First-principles data

| Formula | Symmetry | Case | Functional | Remark | Result | experiment |
|---|---|---|---|---|---|---|
| IrSbAs | P21/c | - | r2SCAN | - | lattice parameter a 6.384 angstrom; unit-cell edge length b 6.345 angstrom; c 6.443 angstrom; volumetric mass density 10.80 g/cm^3; average nearest-neighbor distance 2.527 angstrom; β (conventional cell) 113.6 ° | density = 11.04 g/cm³ (arsenopyrite, 298 K) |
| Sc4Au4Sn3Ge | P-43m | - | r2SCAN | - | direction-averaged lattice contribution to the thermal conductivity at 300 K 9.094 W/(m·K); lattice thermal conductivity (κ_xx + κ_yy + κ_zz)/3 at 300 K with one isotope per element 9.149 W/(m·K) | - |
| magnesium copper indium sulfide (MgCu2In2S5) | Cm | +3% (010) biaxial strain | r²SCAN+D4 | - | energy difference ΔE with respect to the unstrained lattice 14.35 meV atom⁻¹; half-trace of the in-plane stress tensor (compression negative) 3.543 GPa | - |
| Be-Nb-Os-Ga compound BeNbOsGa | F-43m | - | PET-MAD-S 1.6+D3(BJ) (machine-learned potential) | - | E_form -0.1 eV per atom | - |
| zirconium titanium molybdenum nitride (Zr4TiMoN6) | P3m1 | - | HSE06 | doubtful: it includes the strain energy of another functional's geometry | E_form -1.5 eV per atom | - |
| PdNO2F6 | Cmmm | at 1.5 GPa | PBEsol+SOC | - | net magnetic moment μ 0.1 μB/atom | - |
| ordered Cs0.5Rb1.5Te | P-4m2 | - | HSE06 | - | computed minimum direct band gap 2.616 eV | - |
| GaB3N3As | R3m | - | HSE06 | - | N(E) within ~0.2 eV of E_F 0.034 states/eV per atom | - |
| Ga3AlP2As2 | P3m1 | ε_[1-100] = +1.6%, uniaxial | PBEsol | - | energy difference ΔE with respect to the unstrained lattice 2.090 meV atom⁻¹; uniaxial tensile stress (negative in compression) 1.958 GPa | - |
| hexagonal-diamond Ge | P63/mmc | +2.4% biaxial strain in the (11-20) plane, other dimensions held | r2SCAN | - | minimum optical phonon frequency ω_min at the Γ point (imaginary modes negative) 61.82 cm^-1 | - |
| HfPtPdAu | I-4m2 | - | r2SCAN | - | minimum optical phonon frequency ω_min at the Γ point (imaginary modes negative) 105.0 cm^-1 | - |
| t-LaVO4 | - | ε_[001] = +3%, uniaxial | PBEsol | without LO-TO splitting | highest Γ-point phonon frequency 865 cm^-1 | unstrained LaVO4 (monazite, P21/c): highest zone-centre phonon = 881 cm⁻¹ (infrared) |
| RbCu4S3 | P4/mmm | on the lattice of KCu4S3 | r2SCAN | doubtful | ρ(300 K) 69 μΩ·cm | - |
| BaScLiSSe2 | Cmcm | +2% (100) biaxial strain | GW (G0W0 from r²SCAN) | - | computed minimum direct band gap 2.914 eV | - |
| Ag2Zn2AlGaSe6 | P1 | - | PBEsol | - | bulk modulus K 62 GPa | - |
| BiAlS3 | P21/m | - | r2SCAN | - | volumetric mass density 4.659 g/cm^3; average nearest-neighbor distance 2.471 angstrom; lattice parameter a 6.023 angstrom; unit-cell edge length b 3.656 angstrom; c 10.99 angstrom; β (conventional cell) 102.0 ° | - |
| scandium manganese germanide (ScMnGe) | P-62m | - | r2SCAN | - | mean atomic volume 17 Å3/atom | - |
| ordered Sc0.5Al0.5N | R3m | - | PBEsol | without LO-TO splitting | highest Γ-point phonon frequency 687 cm^-1 | - |
| Ba2AuIn3 | Cm | at 2 GPa | r2SCAN | - | minimum optical phonon frequency ω_min at the Γ point (imaginary modes negative) 40.23 cm^-1 | - |
| CaAgZnAl2 | Imm2 | on the lattice of SrAgZnAl2 | r2SCAN | - | ρ(300 K) 20 μΩ·cm | - |
| Mg2Zn2SSe3 | P3m1 | - | HSE06 | - | volumetric mass density 3.896 g/cm^3; average nearest-neighbor distance 2.470 angstrom; lattice parameter a 4.067 angstrom; c 13.34 angstrom; avg. NN distance at the Zn site (4 neighbors) 2.466 angstrom | - |
| Ca-Cu-Zn compound CaCu2Zn2 | I4/mmm | - | r2SCAN | - | mean atomic volume 17 Å3/atom | - |
| cadmium mercury zinc selenide (Cd2Hg3Zn3Se8) | P3m1 | - | r2SCAN | doubtful: the gap is so narrow that the bands may be inverted | orientationally averaged effective hole mass (harmonic average) 0.123 m_0 | - |
| NaLi2Ac3Sb3H3 | R3 | - | PBEsol | doubtful | static dielectric constant κ 30 | - |
| Mg2CdHgZn2Te6 | P2 | -1.2% (001) biaxial strain | r2SCAN | - | energy difference ΔE with respect to the unstrained lattice 2.316 meV atom⁻¹; half-trace of the in-plane stress tensor (compression negative) -1.077 GPa | - |
| AuIn2SbTe2 | I-4m2 | with the lattice vectors of AgIn2SbTe2 | rev-vdW-DF2 | - | minimum optical phonon frequency ω_min at the Γ point (imaginary modes negative) 21.90 cm^-1 | - |
| Hf-Cu compound HfCu2 | P6/mmm | - | r²SCAN+SOC | - | N(E) within ~0.2 eV of E_F 0.461 states/eV per atom; average Fermi velocity 4.668 10⁵ m/s | - |
| Sc-Ti-Au compound Sc3TiAu4 | P4/mmm | - | PBEsol | - | net magnetic moment μ 0.1 μB/atom | - |
| YHf2N3 | P-3m1 | - | MACE-MPA-0 (machine-learned potential) | - | shear modulus (VRH average) 129.1 GPa; VRH Young's modulus 325.6 GPa; stiffness matrix element C11 399.6 GPa; stiffness matrix element C12 136.3 GPa; stiffness matrix element C13 150.4 GPa; stiffness matrix element C33 366.5 GPa | - |
| CaMgIn | P4/nmm | at 3 GPa | HSE06 | without LO-TO splitting | highest Γ-point phonon frequency 255 cm^-1 | - |
| ordered Ga0.25Al0.75N | R-3m | ε_[1-100] = +1.5%, uniaxial | PET-OMat-S (machine-learned potential) | - | mean atomic volume 9 Å3/atom | - |
| Cd3MgS2Te2 | R3m | - | HSE06 | - | mean atomic volume 30 Å3/atom | - |